Computed values

[r2SCAN-L] Sc4Sb3Se (Pmm2): mean atomic volume = 24.6 Å³ per atom
[optPBE-vdW] Au2GaAlSe4 (I-42m): mean atomic volume = 25.7 Å³ per atom
[PBEsol] SrIn2O4 (Pnma): mean atomic volume = 13.2 Å³ per atom; vs experiment: volume 13.10 Å³/atom (diffraction)
[LDA] GaAs (P6_3/mmc): mean atomic volume = 18.5 Å³ per atom; vs experiment: GaAs (F-43m): volume 22.59 Å³/atom (diffraction)
[HISS] Cu2Al3 (P-3m1): mean atomic volume = 14.6 Å³ per atom
[HSE06] MgCd2STe2 (C2) (remark: doubtful): mean atomic volume = 27.8 Å³ per atom
[r2SCAN+rVV10] CaCdZn3Se5 (Imm2): mean atomic volume = 25.7 Å³ per atom
[PBEsol] NaInH4 (Cmcm): mean atomic volume = 14.5 Å³ per atom
[PET-OMAD-S (machine-learned potential)] In5P4Sb (I-4m2), -1% (001) biaxial strain: mean atomic volume = 26.8 Å³ per atom
[PBEsol] hcp Au (P6_3/mmc), uniaxial [11-20] strain of -0.5%: mean atomic volume = 17.0 Å³ per atom; vs experiment: unstrained Au (P63/mmc): volume 17.77 Å³/atom (diffraction)
[HSE06] BaAg4As2 (R-3m): mean atomic volume = 22.3 Å³ per atom
[BLYP] LiClF (I4/mmm): mean atomic volume = 16.2 Å³ per atom
[SG4] NbW4 (I4/m): mean atomic volume = 16.0 Å³ per atom
[SG4] HP3-SiS2, -1.6% (100) biaxial strain: mean atomic volume = 21.0 Å³ per atom; vs experiment: unstrained SiS2 (I-42d): volume 21.34 Å³/atom (diffraction)
[r2SCAN+D3(BJ)] HfSe2 (R-3m), +1.5% (0001) biaxial strain: mean atomic volume = 26.3 Å³ per atom
[PBEsol] TiNbNi2Zn2 (P-3m1), under 20 GPa: mean atomic volume = 11.9 Å³ per atom